IrPd7 (Fm-3m) / r²SCAN / density of states within about 0.2 eV of the Fermi energy 1.639 states/eV per atom / G_Hill 61.68 GPa / E_VRH 168.5 GPa / c11 254.3 GPa / c12 186.5 GPa / c44 91.98 GPa
NbAs (I4_1md), +1.12% [001]/[110] shear strain / HISS / computed electronic band gap 0.00 eV; vs observed: unstrained NbAs (I41md): band gap = 0 eV (metallic, no gap)
Au3Ag (Pmm2) / LDA / Fermi velocity averaged over the Fermi surface 10.65 10⁵ m/s
CsLi2Cl3 (P-4m2), at the lattice parameters of CsLi2Br3 / PBEsol / c33 17.36 GPa / c44 6.56 GPa / ν (Hill average) 0.213 / speed of sound (longitudinal, polycrystalline) 2.775 km/s / polycrystalline shear wave velocity 1.676 km/s / Debye temperature from elastic constants 179.6 K
SrCdSSe (R3m) / MACE-MPA-0 (machine-learned potential) / volume per atom 25.8 A^3/atom
IrCu8 (I4/mmm) / SevenNet-l3i5 (machine-learned potential) / c44 68.08 GPa / ν (Hill average) 0.384 / speed of sound (longitudinal, polycrystalline) 4.559 km/s / polycrystalline shear wave velocity 1.981 km/s / Debye temperature from elastic constants 288.8 K
Ag2HgSnS2Te2 (Fmm2) / r²SCAN / a 8.507 angstrom / b-axis lattice constant 8.902 angstrom / c lattice constant 12.32 angstrom / density 6.084 g/cm^3 / mean nearest-neighbor separation 2.584 angstrom
B4P3As (I-42m), uniaxial [001] strain of -2% / PBEsol (remark: doubtful) / mean electronic dielectric constant ε∞ 9.576 / directionally averaged long-wavelength refractive index 3.095
Pb3Sn2Se5 (I4/mmm), +0.5% (001) biaxial strain / PBEsol / strain energy per atom 0.591 meV per atom / ⟨σ∥⟩ (tension positive) 0.720 GPa
Hf2Sn3Se10 (P-3m1), at the lattice parameters of Hf2Sn3S10 / revTPSS (remark: doubtful: the gap is so narrow that the bands may be crossed or inverted) / computed Eg (direct) 0.695 eV
Co4NiCu3 (R-3m), +1% biaxial strain in the (10-10) plane / PBEsol / net magnetization 0.86 μ_B/atom
KNa2VO4 (I-42m) / PBEsol / formation enthalpy -2.16 eV/atom
Ag2HgSnS3Se (Pc) / WC (remark: doubtful: it includes the strain energy of another functional's geometry) / configurational energy (Cm ordering taken as zero) 69.03 meV per atom
Pd3Cu2 (R-3m) / PBEsol / volume per atom 13.4 A^3/atom
V2Mn3Co (R-3m) / PBEsol / formation enthalpy -0.14 eV/atom
RuCoNiCu2Al5 (Amm2), -1.2% uniaxial strain along [001] / rMS-RPBEl / net magnetization 0.04 μ_B/atom
Pd12AuSn3 (P4/mmm) / PET-OMat-S (machine-learned potential) / volume per atom 16.3 A^3/atom
gamma-MnS, up-down-up-down spin configuration / PBEsol / maximum local spin moment 4.135 Bohr magnetons / relative total energy (ferromagnetic start = 0) -219.6 meV per Mn atom; vs observed: MnS (wurtzite, P63mc): ordered moment = 5 μB (for Mn)
ZrNi2As2 (I4/mmm) / r²SCAN / a 3.699 angstrom / c lattice constant 10.96 angstrom / density 7.937 g/cm^3 / mean nearest-neighbor separation 2.444 angstrom
Na2UO3 (C2/m) / r²SCAN (remark: doubtful) / G_Hill 39.96 GPa / E_VRH 100.9 GPa / ν (Hill average) 0.262 / speed of sound (longitudinal, polycrystalline) 4.385 km/s / polycrystalline shear wave velocity 2.488 km/s / Debye temperature from elastic constants 339.9 K
UPd2Si2 (I4/mmm), +1.2% (001) biaxial strain / HSE06 / density of states within about 0.4 eV of the Fermi energy 0.581 states/eV per atom
C8H8I4 (P2_1/c), uniaxial [010] strain of +2% / PET-OMAD-S+D3(BJ) (machine-learned potential) / volume per atom 13.7 A^3/atom
NiO (R-3m), -0.75% uniaxial strain along [1-100] / HSE06 (remark: doubtful: the k-points may have missed a band edge, or a crossing of bands) / computed electronic band gap 4.68 eV; vs observed: unstrained NiO (R-3m): band gap = 4.0 eV (powder, O K-edge x-ray emission and absorption)
hcp Ar (P6_3/mmc) / LDA / CBM effective mass 0.50 m_0; vs observed: Ar (solid, Fm-3m): electron mass = 0.5 m_e (from Wannier series of Xe impurity, impurity exciton spectra)
Fe5Pt4Ni (P4/mmm) / r²SCAN / volume per atom 13.4 A^3/atom
In5Ga3N4As4 (R3m) / GAM / computed electronic band gap 0.00 eV
Ru4Ni5Pt (Amm2) / PET-OMat-S (machine-learned potential) / formation enthalpy 0.10 eV/atom
MoFe7 (P-6m2) / PET-OMat-S (machine-learned potential) (remark: without LO-TO splitting) / highest-frequency Γ mode without LO–TO splitting 283 cm⁻¹
Sn2Ge2SeSTe2 (Pm) / r²SCAN / volume per atom 27.6 A^3/atom
VSiC2 (P3m1), uniaxial [11-20] strain of +0.5% / HSE06 / computed electronic band gap 0.00 eV
Co10NiPtAl4 (Imm2), -4.5% uniaxial strain along [100] / PBEsol / volume per atom 11.1 A^3/atom
FePt (R-3m) / LDA / density of states within about 0.2 eV of the Fermi energy 0.868 states/eV per atom / Fermi velocity averaged over the Fermi surface 4.009 10⁵ m/s / spin polarization near the Fermi level -54.13 % / maximum local spin moment 2.877 Bohr magnetons; vs observed: FePt (CuAuI type, P4/mmm): ordered moment = 2.8 μB (for Fe, 300 K, ordered, moment parallel to c, neutron diffraction)